Relaxed structures from a DFT study of Ni on Ti's site in Pb2ZrTiO6 (R3m)

They can include metastable forms and reference structures, such as a clean host or a free molecule. Learned potentials proposed many of the starting structures, and made any amorphous part.

A periodic cell (NiO36Pb12Ti5Zr6), relaxed in HSE06:
60
Lattice="5.7339 -6.621 -4.7477 -2.867 8.2762 -4.7477 5.7339 6.621 4.7477" pbc="T T T"
O 4.216 2.399 -7.524
Pb 2.754 4.808 -7.174
Ni 2.85 1.655 -6.406
O 4.177 0.828 -5.357
O 2.874 3.237 -5.36
O 5.651 -1.629 -5.313
O 1.445 5.773 -5.326
O 4.344 5.77 -5.275
O 7.211 5.836 -5.317
Pb 2.997 -1.432 -4.858
Pb 5.554 3.212 -4.832
Pb 0.016 3.332 -4.771
Pb 2.816 8.276 -4.742
Zr 2.84 4.973 -3.854
Zr 8.556 4.958 -3.875
Zr 5.854 -0.052 -3.847
O 4.215 -0.807 -2.896
O 5.613 1.729 -2.884
O 4.33 4.043 -2.872
O 1.313 4.079 -2.858
O 2.851 6.695 -2.867
O 4.259 9.001 -2.861
O 1.521 9.057 -2.886
O 7.304 -0.857 -2.814
O 7.069 4.057 -2.841
O 8.566 6.752 -2.828
O 7.29 9.074 -2.845
Pb 3.098 1.602 -2.502
Pb 8.777 1.734 -2.452
Pb 5.726 6.771 -2.452
Pb -0.1 6.701 -2.421
Ti 2.849 -1.67 -1.504
Ti 8.561 -1.669 -1.474
Ti 0.058 3.319 -1.485
Ti 5.779 3.342 -1.526
Ti 2.851 8.31 -1.48
O 2.914 -0.007 -0.556
O 10.039 2.46 -0.566
O 5.665 4.96 -0.58
O 1.382 7.498 -0.57
O 4.27 7.455 -0.559
O 7.2 7.486 -0.62
O 2.864 9.938 -0.558
O 8.711 -0.026 -0.535
O 7.124 2.447 -0.542
O 1.369 2.501 -0.489
O 4.266 2.511 -0.545
O 4.319 12.435 -0.536
Pb 11.342 -0.009 -0.086
Pb 3.064 4.915 -0.044
Zr 8.554 1.718 0.847
Zr 5.808 6.649 0.849
Zr 2.839 1.645 0.854
O 4.312 5.716 1.845
O 2.945 3.392 1.893
O 8.68 3.387 1.923
O 7.264 5.732 1.877
O 5.655 8.37 1.888
O 4.312 10.695 1.886
Pb 5.644 3.415 2.3

A periodic cell (NiO36Pb12Ti5Zr6, charge -1, atomic moments summing to 1 μB), relaxed in HSE06:
60
Lattice="5.7339 -6.621 -4.7477 -2.867 8.2762 -4.7477 5.7339 6.621 4.7477" pbc="T T T"
O 4.3 2.446 -7.688
Pb 3.021 4.814 -7.164
Ni 2.869 1.647 -6.378
O 5.707 -1.64 -5.333
O 4.245 0.83 -5.341
O 2.985 3.271 -5.343
O 1.401 5.762 -5.305
O 4.292 5.776 -5.315
O 7.146 5.812 -5.277
Pb 2.817 -1.367 -4.858
Pb 5.495 3.199 -4.838
Pb -0.013 3.336 -4.749
Zr 5.737 -0.03 -3.866
Zr 8.548 4.937 -3.877
Zr 2.845 5.005 -3.868
O 4.146 -0.864 -2.889
O 7.209 -0.848 -2.851
O 5.65 1.738 -2.899
O 1.371 4.019 -2.878
O 4.335 4.037 -2.886
O 2.873 6.702 -2.854
O 4.292 8.991 -2.873
O 1.576 9.078 -2.866
O 7.1 4.079 -2.778
O 8.636 6.719 -2.83
O 7.277 9.041 -2.783
Pb 2.956 1.801 -2.481
Pb 8.661 1.622 -2.401
Pb -0.157 6.67 -2.439
Pb 5.768 6.762 -2.382
Ti 8.642 -1.675 -1.472
Ti 2.926 -1.636 -1.502
Ti 0.009 3.323 -1.479
Ti 5.788 3.338 -1.505
Ti 2.826 8.287 -1.48
O 2.822 -0.017 -0.561
O 8.562 -0.011 -0.551
O 1.398 2.492 -0.566
O 4.271 2.469 -0.616
O 10.024 2.48 -0.554
O 4.245 7.411 -0.554
O 1.411 7.477 -0.554
O 7.104 2.412 -0.52
O 5.644 4.9 -0.516
O 7.109 7.314 -0.503
O 2.944 9.927 -0.546
O 4.274 12.465 -0.53
Pb 0.182 -0.019 -0.033
Pb 5.896 0.047 -0.016
Pb 2.901 5.001 -0.011
Zr 2.973 1.677 0.846
Zr 8.682 1.686 0.9
Zr 5.72 6.648 0.889
O 2.801 3.412 1.878
O 7.162 5.677 1.904
O 4.154 5.753 1.892
O 5.613 8.378 1.897
O 4.388 10.765 1.87
O 8.492 3.352 1.963
Pb 5.966 3.395 2.29

A periodic cell (NiO36Pb12Ti5Zr6, charge -2, atomic moments summing to 2 μB), relaxed in HSE06:
60
Lattice="5.7339 -6.621 -4.7477 -2.867 8.2762 -4.7477 5.7339 6.621 4.7477" pbc="T T T"
Pb 2.864 1.638 -9.445
O 4.266 2.446 -7.656
Pb 2.873 4.813 -7.106
Ni 2.87 1.662 -6.323
O 5.75 -1.683 -5.298
O 4.388 0.769 -5.262
O 2.865 3.425 -5.261
O 1.416 5.826 -5.285
O 4.31 5.822 -5.3
O 7.169 5.794 -5.336
Pb 2.873 -1.418 -4.789
Pb 5.567 3.202 -4.787
Pb 0.164 3.252 -4.764
Pb 2.883 8.287 -4.739
Zr 5.74 -0.022 -3.856
Zr 8.601 4.887 -3.897
Zr 2.874 4.99 -3.841
O 4.201 -0.852 -2.857
O 7.295 -0.858 -2.873
O 5.736 1.742 -2.885
O 1.368 4.066 -2.86
O 4.369 4.052 -2.866
O 7.085 4.066 -2.862
O 8.589 6.647 -2.918
O 2.876 6.756 -2.873
O 1.514 9.059 -2.889
O 4.222 9.072 -2.893
O 7.186 9.06 -2.91
Pb 8.602 1.649 -2.417
Pb 2.882 1.682 -2.426
Pb -0.156 6.72 -2.389
Pb 5.923 6.766 -2.411
Ti 2.876 -1.664 -1.488
Ti 8.598 -1.658 -1.481
Ti -0.007 3.325 -1.489
Ti 5.75 3.349 -1.512
Ti 2.871 8.251 -1.495
O 2.86 0.006 -0.588
O 8.599 0.004 -0.587
O 1.436 2.486 -0.588
O 4.31 2.469 -0.599
O 7.153 2.461 -0.598
O 10.039 2.471 -0.588
O 1.465 7.442 -0.556
O 2.864 9.932 -0.612
O 4.295 12.416 -0.582
O 5.718 4.932 -0.55
O 4.27 7.449 -0.55
O 7.096 7.383 -0.514
Pb 2.867 4.992 0.005
Zr 2.889 1.672 0.844
Zr 8.583 1.726 0.854
Zr 5.734 6.627 0.881
O 2.855 3.408 1.869
O 8.608 3.419 1.902
O 4.214 5.721 1.871
O 7.241 5.736 1.878
O 5.729 8.373 1.875
O 4.387 10.701 1.885
Pb 5.744 3.334 2.341

A periodic cell (NiO36Pb12Ti5Zr6, charge -3, atomic moments summing to 1 μB), relaxed in HSE06:
60
Lattice="5.7339 -6.621 -4.7477 -2.867 8.2762 -4.7477 5.7339 6.621 4.7477" pbc="T T T"
Pb 2.866 1.622 -9.402
O 4.295 2.458 -7.761
Pb 2.839 4.397 -7.219
O 5.62 -1.673 -5.262
O 4.638 0.942 -5.271
Ni 2.862 1.445 -5.31
O 7.174 5.794 -5.342
O 2.75 3.426 -5.21
O 4.331 5.837 -5.212
O 1.404 5.856 -5.241
Pb 3.054 -1.757 -4.759
Pb 5.668 3.207 -4.781
Pb 0.11 3.296 -4.778
Pb 2.777 8.179 -4.733
Zr 8.602 4.877 -3.931
Zr 5.821 -0.058 -3.848
Zr 2.859 4.978 -3.83
O 8.543 6.62 -2.952
O 7.182 9.12 -3.042
O 7.354 -0.903 -2.876
O 4.198 -0.805 -2.87
O 4.337 4.021 -2.855
O 7.065 4.023 -2.918
O 1.474 9.011 -2.899
O 5.645 1.706 -2.832
O 1.316 4.07 -2.836
O 2.845 6.741 -2.849
O 4.24 9.007 -2.84
Pb 3.103 1.572 -2.552
Pb 8.78 1.717 -2.457
Pb -0.293 6.923 -2.491
Pb 6.077 6.875 -2.506
Ti 2.894 -1.667 -1.478
Ti 8.531 -1.685 -1.471
Ti 0.059 3.346 -1.483
Ti 5.762 3.404 -1.514
Ti 2.87 8.22 -1.472
O 2.939 -0.01 -0.575
O 8.605 0.014 -0.606
O 7.163 2.545 -0.594
O 9.958 2.574 -0.581
O 5.76 5.002 -0.59
O 6.766 7.673 -0.552
O 2.809 9.92 -0.63
O 4.305 12.403 -0.593
O 1.381 2.547 -0.503
O 4.371 2.558 -0.522
O 1.488 7.405 -0.511
O 4.142 7.385 -0.436
Pb 2.978 5.117 -0.051
Zr 2.93 1.748 0.789
Zr 8.473 1.674 0.803
Zr 5.782 6.622 0.916
O 8.658 3.421 1.848
O 4.266 5.642 1.847
O 7.264 5.737 1.892
O 4.321 10.658 1.876
O 2.9 3.366 1.951
O 5.622 8.352 1.952
Pb 5.63 3.414 2.32

A periodic cell (NiO36Pb12Ti5Zr6, charge -4), relaxed in HSE06 with forces of up to 0.15 eV/Å left:
60
Lattice="5.7339 -6.621 -4.7477 -2.867 8.2762 -4.7477 5.7339 6.621 4.7477" pbc="T T T"
Pb 2.884 1.624 -9.458
O 4.306 2.477 -7.767
Pb 2.867 4.354 -7.197
O 7.182 5.792 -5.352
O 5.593 -1.634 -5.295
O 4.588 0.993 -5.237
Ni 2.769 1.109 -5.219
O 2.776 3.433 -5.184
O 4.338 5.839 -5.212
O 1.409 5.901 -5.168
Pb 2.888 -1.471 -4.831
Pb 5.602 3.169 -4.795
Pb 0.157 3.341 -4.813
Pb 2.879 8.229 -4.715
Zr 8.604 4.841 -3.942
Zr 5.785 -0.074 -3.843
Zr 2.861 4.993 -3.814
O 7.179 9.075 -3.086
O 8.576 6.602 -2.989
O 7.337 -0.89 -2.893
O 7.094 3.976 -2.912
O 1.495 9.019 -2.912
O 4.292 8.987 -2.886
O 4.178 -0.835 -2.846
O 5.614 1.696 -2.839
O 4.356 4.031 -2.841
O 1.335 4.085 -2.821
O 2.889 6.748 -2.821
Pb 3.028 1.583 -2.583
Pb 6.058 6.965 -2.599
Pb -0.363 6.928 -2.493
Pb 8.753 1.694 -2.44
Ti 2.92 -1.681 -1.462
Ti 8.542 -1.692 -1.472
Ti 0.039 3.357 -1.473
Ti 5.769 3.401 -1.526
Ti 2.855 8.217 -1.468
O 2.863 9.928 -0.663
O 2.886 0.018 -0.593
O 8.6 -0.016 -0.622
O 7.139 2.435 -0.622
O 10.035 2.454 -0.603
O 5.848 5.001 -0.596
O 6.693 7.741 -0.594
O 1.396 2.611 -0.482
O 4.396 2.606 -0.491
O 1.446 7.464 -0.504
O 4.31 12.419 -0.547
O 4.113 7.386 -0.409
Pb 2.951 5.086 -0.031
Zr 2.957 1.746 0.761
Zr 8.522 1.797 0.803
Zr 5.774 6.648 0.889
O 4.272 5.655 1.828
O 2.894 3.377 1.932
O 7.209 5.633 1.894
O 4.321 10.622 1.881
O 5.73 8.339 1.953
O 8.677 3.31 2.07
Pb 5.698 3.467 2.316

A periodic cell (NiO36Pb12Ti5Zr6, charge -3, atomic moments summing to 1 μB), relaxed in HSE06 with forces of up to 0.13 eV/Å left:
60
Lattice="5.7339 -6.621 -4.7477 -2.867 8.2762 -4.7477 5.7339 6.621 4.7477" pbc="T T T"
Pb 2.868 1.616 -9.399
O 4.294 2.465 -7.756
Pb 2.869 4.399 -7.212
O 5.646 -1.668 -5.269
O 4.647 0.947 -5.277
Ni 2.856 1.432 -5.337
O 7.17 5.785 -5.34
O 2.796 3.416 -5.2
O 1.397 5.84 -5.243
O 4.326 5.836 -5.22
Pb 5.661 3.194 -4.783
Pb 0.111 3.285 -4.766
Pb 2.983 -1.709 -4.722
Pb 2.82 8.195 -4.73
Zr 8.599 4.87 -3.924
Zr 5.811 -0.058 -3.846
Zr 2.866 4.978 -3.825
O 7.187 9.115 -3.031
O 7.343 -0.901 -2.872
O 4.191 -0.81 -2.869
O 7.081 4.001 -2.912
O 8.556 6.615 -2.947
O 2.845 6.747 -2.857
O 1.489 9.024 -2.897
O 4.247 9.003 -2.859
O 5.639 1.711 -2.839
O 4.355 4.042 -2.846
O 1.328 4.071 -2.837
Pb 3.062 1.559 -2.548
Pb 8.744 1.718 -2.451
Pb -0.29 6.9 -2.487
Pb 6.046 6.886 -2.507
Ti 2.9 -1.673 -1.465
Ti 8.538 -1.683 -1.467
Ti 0.049 3.35 -1.477
Ti 5.756 3.403 -1.517
Ti 2.868 8.213 -1.471
O 2.93 -0.006 -0.583
O 8.599 0.005 -0.6
O 7.167 2.517 -0.605
O 9.971 2.553 -0.586
O 5.791 4.99 -0.582
O 6.759 7.664 -0.559
O 2.836 9.923 -0.64
O 4.298 12.414 -0.598
O 1.393 2.548 -0.512
O 4.365 2.556 -0.531
O 1.492 7.417 -0.503
O 4.153 7.378 -0.456
Pb 2.945 5.078 -0.022
Zr 2.939 1.732 0.786
Zr 8.495 1.684 0.804
Zr 5.754 6.623 0.912
O 8.634 3.431 1.842
O 2.887 3.371 1.933
O 4.255 5.647 1.858
O 7.268 5.75 1.87
O 5.649 8.361 1.936
O 4.334 10.66 1.873
Pb 5.64 3.393 2.333

A periodic cell (NiO36Pb12Ti5Zr6, charge +2), relaxed in DD-RSH-CAM with forces of up to 0.13 eV/Å left:
60
Lattice="5.7339 -6.621 -4.7477 -2.867 8.2762 -4.7477 5.7339 6.621 4.7477" pbc="T T T"
O 4.159 2.548 -7.672
Ni 2.888 1.837 -6.567
O 2.867 3.367 -5.501
O 5.747 -1.597 -5.325
O 7.145 5.75 -5.279
O 1.415 5.877 -5.296
O 2.232 0.896 -5.168
O 3.629 0.909 -5.207
O 4.315 5.84 -5.247
Pb 2.881 8.155 -4.756
Pb 5.873 3.321 -4.743
Zr 2.862 4.833 -4.003
Zr 5.851 -0.075 -3.787
Zr 8.594 5.127 -3.795
O 4.174 -0.807 -2.901
O 5.673 1.749 -2.866
O 7.095 4.085 -2.879
O 1.282 4.176 -2.903
O 4.407 4.175 -2.862
O 2.851 6.633 -2.894
O 8.618 6.914 -2.897
O 1.509 8.995 -2.864
O 4.195 9.025 -2.865
O 7.308 9.173 -2.88
O 7.258 -0.894 -2.795
Pb 5.754 -3.416 -2.546
Pb 5.404 6.408 -2.532
Pb 0.325 6.473 -2.518
Pb 2.928 1.517 -2.433
Pb 8.647 1.796 -2.396
Ti 2.878 -1.672 -1.513
Ti 0.016 3.318 -1.497
Ti 5.738 3.289 -1.483
Ti 2.873 8.32 -1.461
Ti 8.592 -1.665 -1.443
O 2.809 0.019 -0.599
O 7.179 2.52 -0.555
O 10.045 2.517 -0.565
O 5.755 5.002 -0.582
O 1.376 7.509 -0.555
O 4.351 7.487 -0.579
O 4.296 12.412 -0.551
O 8.651 -0.004 -0.534
O 4.289 2.538 -0.544
O 1.421 2.582 -0.546
O 2.88 9.92 -0.546
Pb 2.85 4.759 -0.042
Pb 8.583 4.838 0
Pb 5.579 9.936 0.007
Zr 2.917 1.621 0.886
Zr 8.573 1.605 0.893
Zr 5.601 6.535 0.95
O 7.205 5.737 1.849
O 2.828 3.386 1.876
O 8.571 3.401 1.881
O 4.215 5.672 1.934
O 5.703 8.359 1.869
O 4.324 10.708 1.869
Pb 5.766 3.331 2.378
Pb 5.746 6.682 4.622

A periodic cell (NiO36Pb12Ti5Zr6), relaxed in DD-RSH-CAM:
60
Lattice="5.7339 -6.621 -4.7477 -2.867 8.2762 -4.7477 5.7339 6.621 4.7477" pbc="T T T"
O 4.191 2.385 -7.55
Pb 2.764 4.792 -7.142
Ni 2.836 1.647 -6.416
O 4.169 0.846 -5.392
O 2.86 3.214 -5.39
O 5.649 -1.627 -5.312
O 4.345 5.745 -5.285
O 1.432 5.756 -5.319
O 7.225 5.845 -5.327
Pb 3.012 -1.426 -4.838
Pb 5.539 3.212 -4.811
Pb 0.007 3.335 -4.749
Pb 2.821 8.296 -4.722
Zr 8.551 4.956 -3.872
Zr 5.877 -0.058 -3.83
Zr 2.837 4.988 -3.842
O 4.208 -0.798 -2.918
O 5.636 1.72 -2.881
O 4.318 4.025 -2.881
O 1.313 4.074 -2.858
O 2.838 6.696 -2.874
O 1.495 9.035 -2.892
O 4.234 9.023 -2.888
O 7.282 9.068 -2.857
O 7.313 -0.865 -2.8
O 7.057 4.069 -2.849
O 8.532 6.753 -2.844
Pb 3.119 1.615 -2.484
Pb 8.792 1.731 -2.435
Pb -0.101 6.725 -2.396
Pb 5.755 6.782 -2.434
Ti 2.851 -1.669 -1.495
Ti 8.564 -1.668 -1.465
Ti 0.063 3.328 -1.481
Ti 5.788 3.348 -1.521
Ti 2.852 8.313 -1.479
O 2.928 -0.005 -0.568
O 4.274 2.502 -0.55
O 10.036 2.468 -0.57
O 5.653 4.957 -0.585
O 1.386 7.498 -0.568
O 4.283 7.472 -0.586
O 7.199 7.471 -0.641
O 2.865 9.939 -0.569
O 8.706 -0.033 -0.532
O 1.375 2.512 -0.5
O 7.126 2.458 -0.549
O 4.318 12.431 -0.548
Pb 11.35 -0.006 -0.061
Pb 3.077 4.904 -0.025
Zr 2.839 1.65 0.858
Zr 8.559 1.731 0.852
Zr 5.807 6.647 0.857
O 4.292 5.727 1.823
O 2.959 3.389 1.889
O 8.694 3.387 1.93
O 7.244 5.703 1.873
O 5.655 8.364 1.887
O 4.306 10.694 1.882
Pb 5.67 3.421 2.326

A periodic cell (NiO36Pb12Ti5Zr6, charge -2, atomic moments summing to 2 μB), relaxed in DD-RSH-CAM with forces of up to 0.19 eV/Å left:
60
Lattice="5.7339 -6.621 -4.7477 -2.867 8.2762 -4.7477 5.7339 6.621 4.7477" pbc="T T T"
Pb 2.874 1.636 -9.425
O 4.265 2.433 -7.675
Pb 2.899 4.846 -7.084
Ni 2.896 1.671 -6.304
O 5.752 -1.688 -5.298
O 4.414 0.774 -5.271
O 2.882 3.438 -5.261
O 1.419 5.829 -5.298
O 4.307 5.83 -5.307
O 7.162 5.789 -5.345
Pb 2.871 -1.44 -4.769
Pb 5.575 3.215 -4.757
Pb 0.134 3.267 -4.736
Pb 2.89 8.29 -4.729
Zr 5.743 -0.018 -3.853
Zr 8.594 4.889 -3.894
Zr 2.871 4.99 -3.839
O 4.184 -0.859 -2.882
O 7.29 -0.866 -2.873
O 5.698 1.738 -2.884
O 4.351 4.045 -2.863
O 1.344 4.069 -2.871
O 7.067 4.064 -2.872
O 8.583 6.642 -2.93
O 2.869 6.757 -2.875
O 1.504 9.04 -2.903
O 4.219 9.066 -2.914
O 7.182 9.053 -2.915
Pb 2.908 1.687 -2.403
Pb 8.633 1.655 -2.399
Pb -0.116 6.726 -2.374
Pb 5.94 6.786 -2.388
Ti 2.878 -1.663 -1.488
Ti 8.601 -1.649 -1.49
Ti -0.002 3.328 -1.484
Ti 5.751 3.35 -1.507
Ti 2.881 8.253 -1.499
O 2.858 0.009 -0.611
O 8.608 0.008 -0.6
O 7.146 2.45 -0.606
O 1.436 2.483 -0.597
O 4.304 2.473 -0.593
O 10.035 2.478 -0.581
O 5.708 4.923 -0.55
O 1.471 7.439 -0.568
O 4.295 7.471 -0.574
O 2.868 9.928 -0.616
O 4.303 12.407 -0.579
O 7.121 7.376 -0.498
Pb 2.87 4.991 0.02
Zr 2.894 1.671 0.846
Zr 8.588 1.726 0.857
Zr 5.74 6.627 0.881
O 2.826 3.409 1.851
O 8.578 3.422 1.884
O 4.207 5.721 1.857
O 7.22 5.706 1.877
O 5.696 8.366 1.878
O 4.36 10.676 1.882
Pb 5.768 3.352 2.359

A periodic cell (NiO36Pb12Ti5Zr6, charge -3, atomic moments summing to 1.2 μB), relaxed in DD-RSH-CAM with forces of up to 0.10 eV/Å left:
60
Lattice="5.7339 -6.621 -4.7477 -2.867 8.2762 -4.7477 5.7339 6.621 4.7477" pbc="T T T"
Pb 2.85 1.631 -9.354
O 4.286 2.48 -7.783
Pb 2.844 4.462 -7.221
Ni 2.895 1.51 -5.439
O 7.133 5.752 -5.35
O 5.642 -1.691 -5.252
O 4.659 0.901 -5.315
O 1.393 5.763 -5.291
O 2.867 3.451 -5.239
O 4.306 5.871 -5.22
Pb 3.034 -1.796 -4.746
Pb 0.06 3.284 -4.724
Pb 5.697 3.254 -4.741
Pb 2.75 8.176 -4.728
Zr 5.803 -0.048 -3.862
Zr 8.602 4.904 -3.914
Zr 2.86 4.966 -3.839
O 7.174 9.159 -3.02
O 7.357 -0.866 -2.884
O 4.191 -0.791 -2.863
O 1.321 4.06 -2.851
O 7.063 4.061 -2.91
O 8.535 6.634 -2.935
O 2.791 6.744 -2.876
O 1.451 9.029 -2.886
O 4.198 9.023 -2.863
O 5.654 1.721 -2.844
O 4.335 4.048 -2.831
Pb 3.081 1.529 -2.591
Pb -0.171 6.953 -2.506
Pb 8.772 1.72 -2.428
Pb 6.023 6.8 -2.437
Ti 2.882 -1.69 -1.464
Ti 8.514 -1.683 -1.487
Ti 0.057 3.354 -1.477
Ti 5.762 3.399 -1.492
Ti 2.87 8.227 -1.479
O 8.594 0.017 -0.616
O 7.22 2.585 -0.624
O 9.979 2.567 -0.589
O 5.807 5.027 -0.602
O 2.791 9.901 -0.599
O 4.306 12.355 -0.588
O 2.965 -0.106 -0.489
O 1.379 2.568 -0.501
O 1.505 7.371 -0.532
O 4.17 7.394 -0.487
O 6.81 7.624 -0.54
O 4.446 2.602 -0.442
Pb 2.946 5.119 -0.025
Zr 2.912 1.755 0.748
Zr 8.471 1.653 0.804
Zr 5.785 6.605 0.927
O 8.611 3.423 1.817
O 4.262 5.642 1.845
O 2.849 3.371 1.929
O 7.255 5.749 1.931
O 5.639 8.355 1.928
O 4.324 10.663 1.872
Pb 5.604 3.371 2.343

A periodic cell (NiO36Pb12Ti5Zr6, charge -4), relaxed in DD-RSH-CAM:
60
Lattice="5.7339 -6.621 -4.7477 -2.867 8.2762 -4.7477 5.7339 6.621 4.7477" pbc="T T T"
O 4.291 2.471 -7.815
Pb 2.886 4.35 -7.189
O 7.144 5.762 -5.374
O 5.623 -1.667 -5.276
O 4.62 0.992 -5.267
Ni 2.821 1.114 -5.267
O 2.837 3.448 -5.19
O 4.305 5.856 -5.23
O 1.388 5.907 -5.14
Pb 2.867 -1.474 -4.795
Pb 5.604 3.171 -4.763
Pb 0.144 3.323 -4.775
Pb 2.909 8.237 -4.703
Pb 8.593 8.247 -4.703
Zr 5.779 -0.084 -3.859
Zr 8.591 4.84 -3.932
Zr 2.867 4.99 -3.814
O 7.158 9.102 -3.089
O 8.559 6.611 -3.022
O 7.347 -0.866 -2.905
O 5.639 1.698 -2.861
O 7.09 4.001 -2.887
O 1.476 9.006 -2.909
O 4.268 9.031 -2.91
O 4.182 -0.838 -2.837
O 4.355 4.033 -2.838
O 1.328 4.077 -2.839
O 2.927 6.758 -2.837
Pb 6.066 7.011 -2.555
Pb 3.062 1.534 -2.523
Pb -0.347 6.934 -2.505
Pb 8.749 1.675 -2.419
Ti 8.517 -1.687 -1.479
Ti 0.042 3.35 -1.479
Ti 5.773 3.406 -1.524
Ti 2.857 8.206 -1.475
Ti 2.926 -1.696 -1.447
O 2.898 0.03 -0.609
O 8.579 -0.018 -0.634
O 7.124 2.416 -0.632
O 10.044 2.441 -0.606
O 5.848 4.986 -0.576
O 6.752 7.752 -0.561
O 2.835 9.909 -0.644
O 4.282 12.429 -0.553
O 1.418 2.595 -0.522
O 4.391 2.591 -0.509
O 1.472 7.41 -0.524
O 4.158 7.402 -0.456
Pb 2.937 5.069 -0.015
Zr 2.959 1.742 0.766
Zr 8.518 1.847 0.811
Zr 5.763 6.641 0.886
O 4.265 5.654 1.823
O 2.839 3.381 1.904
O 7.204 5.648 1.901
O 5.682 8.344 1.926
O 4.322 10.658 1.891
O 8.674 3.311 2.128
Pb 5.698 3.461 2.355

A periodic cell (NiO36Pb12Ti5Zr6, charge -3, atomic moments summing to 1.2 μB), relaxed in DD-RSH-CAM with forces of up to 0.15 eV/Å left:
60
Lattice="5.7339 -6.621 -4.7477 -2.867 8.2762 -4.7477 5.7339 6.621 4.7477" pbc="T T T"
Pb 2.863 1.627 -9.351
O 4.284 2.489 -7.775
Pb 2.879 4.469 -7.22
Ni 2.902 1.515 -5.479
O 5.653 -1.682 -5.264
O 4.676 0.922 -5.321
O 1.383 5.757 -5.287
O 7.131 5.751 -5.344
O 2.878 3.45 -5.241
O 4.298 5.868 -5.229
Pb 2.965 -1.765 -4.718
Pb 5.688 3.237 -4.748
Pb 0.06 3.284 -4.72
Pb 2.795 8.188 -4.716
Zr 5.796 -0.053 -3.86
Zr 8.596 4.901 -3.906
Zr 2.862 4.964 -3.837
O 7.176 9.147 -3.014
O 7.35 -0.87 -2.884
O 4.181 -0.796 -2.868
O 7.07 4.046 -2.905
O 1.326 4.055 -2.855
O 8.555 6.632 -2.931
O 2.794 6.741 -2.874
O 1.459 9.025 -2.883
O 4.208 9.015 -2.88
O 5.657 1.716 -2.845
O 4.338 4.044 -2.831
Pb 3.059 1.526 -2.604
Pb -0.162 6.922 -2.501
Pb 8.749 1.729 -2.422
Pb 6.005 6.826 -2.439
Ti 2.888 -1.692 -1.454
Ti 8.521 -1.682 -1.483
Ti 0.052 3.352 -1.468
Ti 5.757 3.4 -1.495
Ti 2.865 8.221 -1.474
O 8.582 0.012 -0.616
O 9.992 2.546 -0.584
O 7.221 2.577 -0.624
O 5.81 5.017 -0.597
O 2.802 9.902 -0.605
O 4.296 12.364 -0.592
O 2.951 -0.105 -0.489
O 1.387 2.578 -0.496
O 1.514 7.373 -0.523
O 4.185 7.395 -0.497
O 6.817 7.616 -0.545
O 4.444 2.598 -0.444
Pb 2.931 5.078 -0.01
Zr 2.923 1.738 0.748
Zr 8.491 1.664 0.801
Zr 5.761 6.612 0.919
O 8.589 3.424 1.822
O 2.839 3.37 1.92
O 4.256 5.638 1.853
O 7.255 5.752 1.902
O 5.65 8.354 1.926
O 4.327 10.657 1.869
Pb 5.621 3.368 2.348

A periodic cell (NiO36Pb12Ti5Zr6, charge -1, atomic moments summing to 3 μB), relaxed in DD-RSH-CAM with forces of up to 0.14 eV/Å left:
60
Lattice="5.7339 -6.621 -4.7477 -2.867 8.2762 -4.7477 5.7339 6.621 4.7477" pbc="T T T"
Pb 2.878 1.622 -9.468
O 4.221 2.43 -7.646
Pb 2.919 4.862 -7.101
Ni 2.903 1.65 -6.312
O 5.733 -1.658 -5.324
O 4.353 0.842 -5.327
O 2.923 3.356 -5.306
O 1.404 5.784 -5.316
O 4.317 5.806 -5.311
O 7.177 5.82 -5.337
Pb 2.859 -1.502 -4.756
Pb 5.607 3.244 -4.76
Pb 0.06 3.305 -4.731
Zr 5.74 -0.009 -3.865
Zr 8.583 4.921 -3.876
Zr 2.867 4.977 -3.857
O 4.182 -0.85 -2.894
O 7.25 -0.868 -2.873
O 5.694 1.74 -2.885
O 4.349 4.049 -2.864
O 1.343 4.07 -2.879
O 7.07 4.073 -2.857
O 2.858 6.725 -2.874
O 8.593 6.692 -2.891
O 1.509 9.047 -2.891
O 4.222 9.048 -2.913
O 7.221 9.027 -2.86
Pb 2.919 1.7 -2.419
Pb 8.62 1.653 -2.394
Pb -0.063 6.671 -2.378
Pb 5.869 6.746 -2.382
Ti 2.879 -1.657 -1.493
Ti 8.609 -1.652 -1.49
Ti 0.001 3.315 -1.483
Ti 5.748 3.339 -1.498
Ti 2.877 8.267 -1.496
O 2.849 0.003 -0.598
O 8.614 0.006 -0.598
O 7.141 2.443 -0.589
O 1.433 2.509 -0.576
O 4.299 2.478 -0.576
O 10.043 2.478 -0.568
O 5.712 4.935 -0.558
O 1.459 7.455 -0.57
O 4.315 7.484 -0.582
O 2.899 9.934 -0.594
O 4.302 12.424 -0.573
O 7.182 7.409 -0.532
Pb 5.764 0.023 0.017
Pb 2.875 4.964 0.015
Zr 2.883 1.654 0.862
Zr 8.613 1.695 0.875
Zr 5.741 6.643 0.879
O 4.202 5.747 1.846
O 2.833 3.409 1.855
O 8.562 3.407 1.88
O 7.214 5.714 1.873
O 5.697 8.369 1.89
O 4.356 10.694 1.883
Pb 5.794 3.349 2.351
